Computed values

stannite Cu2BeSnSe4 | DFT-r2SCAN | formation energy -0.47 eV per atom
UMg3Ni8 (R3m) | DFT-r2SCAN (remark: the magnetic order is undecided) | largest atomic moment 1.64 μB | magnetisation 0.03 T | size of the spin polarisation at Fermi level 41 %
alpha-NbO2 | derived from G₀W₀@HSE06 | widening of HSE06's gap by G0W0 0.28 eV
BaRh2Si9 (C2/c) | DFT-r2SCAN | density 4.75 g/cm³ | energy above competing phases 11 meV/atom | cohesive energy 4.97 eV/atom
Sc2Se2S (C2/m) | DFT-r2SCAN | net magnetic moment 0.00 μB per atom
Ba2Mg(BO3)2 (R-3m) | DFT-HSE06 | calculated band gap 6.61 eV
Cs2Pb2O3 (I2_13), (100) surface | r²SCAN+rVV10 | surface energy 0.45 J/m²
LuSb3O9 (Cc) | r²SCAN+rVV10 | density 6.64 g/cm³ | energy above competing phases 212 meV/atom | cohesive energy 4.76 eV/atom
Ba4Si3Br2 (P21/c) | DFT-HSE06 | calculated band gap 0.70 eV
In2GeSe4 (C2/m) | optB86b-vdW | density 5.79 g/cm³ | energy above competing phases 30 meV/atom
Ga2GeTe (I-42d) | r²SCAN+rVV10 | bulk modulus 56 GPa
SrCd2As2 (P-3m1) | G₀W₀@r²SCAN (with r²SCAN's spin-orbit coupling added) | calculated least direct gap by G0W0 with spin-orbit coupling 0.91 eV | calculated excess of the least direct gap over the band gap by G0W0 with spin-orbit coupling 0.00 eV
Al2SiS (I-42d), (110) surface | r²SCAN+rVV10 | ionization potential 5.34 eV
half-Heusler TiPtSn (F-43m), (111) surface | DFT-r2SCAN | surface energy 1.64 J/m²
SrCu2Ga (R-3m) | DFT-r2SCAN | shear modulus 28 GPa | Young's modulus 73 GPa
ZrSiO4 (I4_1/amd), (100) surface | DFT-r2SCAN | surface energy 1.08 J/m²
cubic PbF2 | DFT-r2SCAN | density 7.84 g/cm³ | cohesive energy 4.08 eV/atom [experimental value: density = 7.76 g/cm³ (fluorite, 298 K, X-ray density); PbF2 (phase not stated): cohesive energy = 3.51 eV per atom (heats of formation)]
MnP-type MoAs (Pnma) | DFT-r2SCAN | calculated band gap 0.00 eV
SrYScTe4 (P2/m) | diffusion Monte Carlo on cohesion (with LDA's fixed nodes, against r²SCAN+rVV10) | correction by diffusion Monte Carlo to the cohesive energy -0.07 eV per atom
AgZn2GaSe4 (I-4) | DFT-r2SCAN | bulk modulus 62 GPa
YS2 (P2_1/c) | DFT-r2SCAN | formation energy -1.99 eV per atom
cubic Ag2MoO4 | DFT-r2SCAN | volume 14.3 Å³ per atom [experimental value: volume = 14.45 Å³/atom (298 K, diffraction)]
Li5IrZn2 (R-3m) | DFT-r2SCAN | bulk modulus 41 GPa
ScMoSi (P-62m), (11-21) surface | DFT-r2SCAN | surface energy 1.91 J/m²
Zr2ZnC (Cmcm) | DFT-r2SCAN | formation energy -0.69 eV per atom
chalcopyrite CuBSe2 | AFQMC on the volume (against r²SCAN) | correction by AFQMC to the volume -0.8 %
Ca3N2 (C2/m) | DFT-r2SCAN | volume 17.1 Å³ per atom
LiMnO4 (P2_1/c), no spin | r²SCAN+rVV10 | formation energy -1.52 eV per atom
CaC5H2O4N2·H2O (P21/c) | DFT-r2SCAN | density 2.12 g/cm³ | energy above competing phases 120 meV/atom | cohesive energy 5.30 eV/atom
KTi3Bi5 (P6/mmm) | r²SCAN+rVV10 | formation energy -0.34 eV per atom
V3Mo2Ru (Cmmm) | DFT-r2SCAN | calculated band gap 0.00 eV
CsNdCdTe3 (Cmcm) | the Wannier-Mott model (on r²SCAN's masses and permittivity) (remark: by the Wannier-Mott model) | binding energy of the lowest singlet exciton on G0W0's levels 0.092 eV